GdFe2 (Fd-3m): calculated and measured properties

Formation energy. Experiment gives -34.79 kJ/mol, or -0.1202 eV/atom (formation enthalpy, 298 K, solution calorimetry in molten Al) and -35 kJ/mol, or -0.12 eV per atom (formation enthalpy, at 298 K, by solution calorimetry). Calculations give -0.066 eV/atom with PBEsol.

Bulk modulus. In the lab it is 104 GPa (powder, energy-dispersive XRD in diamond anvil cell). Calculations give 121 GPa with PBEsol.

Net moment. Measurements give 1.18 μB (saturation moment per atom, C15 Laves phase), 1.13 μB (saturation moment per atom, MgCu2 type) and 1.309 μB (saturation moment per atom, polycrystal, 5 K, SQUID magnetometry). Calculations give 1.367 μB/atom with PBEsol.

Lattice constant a. Measurements give 7.393 Å (powder, energy-dispersive XRD at zero pressure), 7.4 Å (C15 Laves (MgCu2 type)), 7.43 Å (MgCu2 type, powder, X-ray diffraction) and 7.36 Å (degassed in ultrahigh vacuum at about 950 C). Calculations give 7.117 Å with PBEsol.